Simulation summary

Calculations on a sheet of Ge4S2SeTe in Pm (2 layers) with GLLB-SC yield a calculated band gap of 1.57 eV.
Calculations on a 2D slab of WSTe in R3m, #160 (2 layers thick) with HSE06@PBE yield a calculated band gap of 0.57 eV.
Calculations on the (100) surface plane of tetragonal hafnium dioxide (5.4 Å thick) with PW91 yield a calculated band gap of 2.61 eV. In experiments on bulk HfO2 (phase not stated), the band gap is 5.8 eV (approximate).
With HSE06@PBE, we obtain for zinc germanium nitride (ZnGeN₂) in P2₁/c, #14 a calculated band gap of 3.01 eV. In the lab, ZnGeN2 (Pna21) shows a band gap of 3.4 eV (vapor-liquid-solid grown, photoluminescence).
Calculations on the (100) surface plane of PdPtSi in I4̄m2, #119 (12.1 Å thick) with vdW-DF-cx yield a calculated band gap of 0.00 eV.
With PBEsol0, we obtain for Al₄AsP₂Sb in Cm, #8 a calculated band gap of 2.07 eV.
Calculations on the (112̄0) surface plane of B₃As₂Sb in P3m1, #156 (7.0 Å thick) with HSEsol yield a calculated band gap of 1.05 eV.
With DFT (PBEsol), we obtain for the (001) surface plane of clinopyroxene magnesium metagermanate in C2/c, #15 (5.1 Å thick) (remark: doubtful: the cells may differ in a second way, such as a distortion that only some of them made, so their differences needn't come from the stated change) a calculated band gap of 2.87 eV. In experiments on bulk MgGeO3 (Pbca), the optical gap is 5.68 eV (polycrystal, 295 K, diffuse reflectance).
Calculations on alpha-CdSO4 in Pmn21 with DFT (PBEsol) yield a calculated band gap of 3.27 eV.
Calculations on 9R-zinc(II) sulfide with HSE06 hybrid DFT yield a calculated band gap of 3.52 eV. In the lab, ZnS (F-43m) shows a band gap of 3.7 eV (295 K, optical transmission).
With HSE06@PBE, we obtain for the (001) surface plane of rutile-type silicon dioxide (4.0 Å thick) a calculated band gap of 3.82 eV. As measured, bulk SiO2 (P42/mnm) has an optical gap of 8.75 eV (single crystal, 290 K, optical absorption threshold).
With HSEsol, we obtain for Ge₃Sn₃N₈ in C2, #5 a calculated band gap of 1.83 eV.